Volume: calculated and measured

### MoTe2 (P63/mmc)
| source | value | notes |
|---|---|---|
| HSE06+D3 | 22.93 Å³/atom | calculated |
| lab | 24.96 Å³/atom | diffraction |

### BaPr2ZnS5 (I4/mcm)
| source | value | notes |
|---|---|---|
| DFT-r2SCAN | 23.92 Å³/atom | calculated |
| lab | 23.47 Å³/atom | diffraction |

### C20H17N3O3 (P1)
| source | value | notes |
|---|---|---|
| r²SCAN+D3(BJ) | 9.47 Å³/atom | calculated |
| r²SCAN+rVV10 | 9.39 Å³/atom | calculated |
| rVV10 | 9.529 Å³/atom | calculated |
| lab | 10.45 Å³/atom | 293 K, diffraction |

### C6H16O4P2 (P-1)
| source | value | notes |
|---|---|---|
| SevenNet-l3i5+D3(BJ) (machine-learned potential) | 8.581 Å³/atom | calculated |
| r²SCAN+rVV10 | 8.57 Å³/atom | calculated |
| HSE06+D3 | 8.762 Å³/atom | calculated |
| lab | 9.21 Å³/atom | 294 K, diffraction |

### C5H5ClNO4Re (P21/c)
| source | value | notes |
|---|---|---|
| r²SCAN+rVV10 | 11.88 Å³/atom | calculated |
| lab | 12.49 Å³/atom | 170 K, diffraction |

### Er2Cu(SO4)2(TeO3)2 (P-1)
| source | value | notes |
|---|---|---|
| DFT-r2SCAN | 13.09 Å³/atom | calculated |
| r²SCAN+U | 13.11 Å³/atom | calculated |
| lab | 13.23 Å³/atom | 298 K, diffraction |

### NaBaZrF7 (Pnma)
| source | value | notes |
|---|---|---|
| DFT-r2SCAN | 13.97 Å³/atom | calculated |
| lab | 14.23 Å³/atom | 293 K, diffraction |

### P4O6S4 (I-4c2)
| source | value | notes |
|---|---|---|
| r²SCAN+D4 | 19.24 Å³/atom | calculated |
| r²SCAN+rVV10 | 18.96 Å³/atom | calculated |
| lab | 20.20 Å³/atom | diffraction |